Formula  Symmetry  Case  Functional  Remark  Computed VBM–CBM gap [eV]  expt.
beta-strontium cyanamide  -  on the r2SCAN structure  HSE06  -  4.38  -
hexagonal BFe2O12P3  P63/m, hexagonal  on the r2SCAN+U structure  LC-ωPBE  -  9.62  -
monoclinic Cl2NbS2  C2/m, monoclinic  on the r2SCAN+rVV10 structure  HLE17  -  1.68  band gap = 1.89 eV (single crystal, 298 K, indirect, optical absorption)
rhombohedral cadmium chloride  R-3m, rhombohedral  -  PBE0  -  5.86  band gap = 6.4 eV (single crystal, near-normal-incidence reflectance)
K3B6O10Cl  R3m  -  HSEsol  -  6.89  -
monazite lanthanum phosphate  -  on the r2SCAN structure  G₀W₀@r2SCAN  -  9.05  optical gap = 8.0 eV (host exciton creation energy near 10 K)
orthorhombic GaS9SbSm4  Aea2, orthorhombic  -  AM05  4f levels left out  2.13  band gap = 2.23 eV (orthorhombic)
B3 aluminum antimonide  -  on the r2SCAN+rVV10 structure  an optimally tuned hybrid with spin-orbit coupling  -  1.66  band gap = 1.63 eV (zincblende)
monoclinic KP3Si2  C2/c, monoclinic  on the r2SCAN structure  HISS  -  2.00  -
CsIO3  R3m  on the r2SCAN structure  HSE06  -  4.30  band gap = 4.2 eV (powder)
wurtz-kesterite Li2Se4SnZn  -  -  HSEsol  -  2.59  band gap = 2.0 eV (monoclinic)
monoclinic sodium hexatitanate  C2/m, monoclinic  on the r2SCAN structure  HSE06  -  4.65  band gap = 3.5 eV (powder)
orthorhombic holmium cobaltite  Pnma, orthorhombic  -  revTPSS  4f levels left out  0.67  -
chalcopyrite CdGeP2  I-42d  -  MS2  -  1.45  band gap = 1.8 eV (0 K)
orthorhombic iodine  -  on the r2SCAN+rVV10 structure  r2SCAN0  -  2.42  band gap = 1.3 eV
monoclinic B3Ca5FO9  Cm, monoclinic  -  optB88-vdW  -  4.38  -
zircon (ZrSiO4)  -  -  B3LYP  -  6.64  band gap = 6.5 eV (body-centred tetragonal, approximate experimental value)
pyrite-type SiP2  Pa-3  on the r2SCAN structure  mTASK  -  0.00  SiP2 (phase not stated): band gap = 2.0 eV
monoclinic GdH2NO5  P21, monoclinic  -  AM05  -  3.30  -
cubic ordered Ba0.5Sr0.5TiO3  Fm-3m, cubic  -  rev-vdW-DF2  -  1.82  Ba0.5Sr0.5TiO3 (alloy, Pm-3m): optical gap = 3.2 eV (film, spin-coated at 8000 rpm on Si, annealed at 850 C, Tauc plot from reflectance)
Ba2YInSe5  Cmc21  on the r2SCAN+rVV10 structure  evGW0  -  2.66  band gap = 2.31 eV (powder, diffuse reflectance)
Rb2Cu2TiS4  P42/mcm  on the r2SCAN structure  HSE06  -  2.64  band gap = 2.19 eV (optical absorption)
monoclinic Cs2P2Se6Sn  P21/c, monoclinic  -  r2SCANh  -  2.87  band gap = 2.06 eV (monoclinic)
tetragonal K2Se6Sn2Zn  P4/ncc, tetragonal  on the r2SCAN+rVV10 structure  r2SCANh  -  2.48  K2Se6Sn2Zn (tetragonal): band gap = 1.71 eV
B20 iron monosilicide  -  -  OFR2  -  0.24  band gap = 0.04 eV (approximate, correlated semiconductor, low-temperature gap)
Cu3N  Pm-3m  -  HSEsol  -  0.80  optical gap = 1.92 eV (anti-ReO3, UV-vis absorption)
1T-iron(II) iodide  -  -  optB88-vdW  -  0.00  -
orthorhombic CsSe3YZn  Cmcm, orthorhombic  on the r2SCAN+rVV10 structure  G₀W₀@r2SCAN  -  3.81  band gap = 2.29 eV (orthorhombic, single crystal, (001) face)
cubic silver phosphate  -  -  optB88-vdW  -  0.20  -
rocksalt ytterbium telluride  -  on the r2SCAN+rVV10 structure  HISS  -  1.37  band gap = 1.8 eV (from the 4f states to the 5d bands, at an unstated temperature)
tetragonal scheelite bismuth vanadate  -  on the r2SCAN structure  HSE06  -  3.29  -
rhombohedral lithium molybdate  R-3, rhombohedral  -  B3LYP  -  6.30  -